DFT results

Ga2B2N3P [Pmm2] (at 8 GPa) was studied in PBE+D3(BJ), where its average volume per atom equals 10.2 A^3/atom. Within PBE+D3(BJ), RbLuAsI [R3m] (at 4 GPa) is found to have an average volume per atom of 30.0 A^3/atom. MgPbSeTe [P3m1] was studied in DFT-PBE, where its average volume per atom equals 37.6 A^3/atom. Within SevenNet-l3i5 (machine-learned potential), InGaPAs [P3m1] is found to have an average volume per atom of 25.2 A^3/atom. Within MACE-MPA-0 (machine-learned potential), RuCoCuAl [F-43m] is found to have an average volume per atom of 12.7 A^3/atom. Sb₈Te₉ [R3̄m] was studied in DFT (LDA), where its average volume per atom equals 31.2 A^3/atom. Measurements on Sb8Te9 (R-3m) find a volume of 31.85 Å³/atom (293 K, diffraction). strontium nickel oxide (SrNiO₂) [Cmcm] (no spin) was studied in DFT-PBE, where its average volume per atom equals 14.5 A^3/atom. Experimentally, SrNiO2 (Cmcm) has a volume of 14.34 Å³/atom (diffraction). Within PBE+D3(BJ), ReMoS₂Se₂ [P6̄m2] is found to have an average volume per atom of 18.7 A^3/atom. Within DFT-PBE, ordered CoGe₀.₅Si₀.₅ [P2₁] is found to have an average volume per atom of 11.7 A^3/atom. Within PET-OMat-S (machine-learned potential), the Li-Cd-Pb compound Li₂CdPb [F4̄3m] is found to have an average volume per atom of 21.5 A^3/atom. In the lab, it shows a volume of 19.97 Å³/atom (diffraction). GeBiSb₃Te₇ [P3m1] (+3% biaxial strain in the (0001) plane) was studied in rev-vdW-DF2, where its average volume per atom equals 32.9 A^3/atom. Sn2Si3 [R3m] was studied in PET-OMat-S (machine-learned potential), where its average volume per atom equals 26.1 A^3/atom.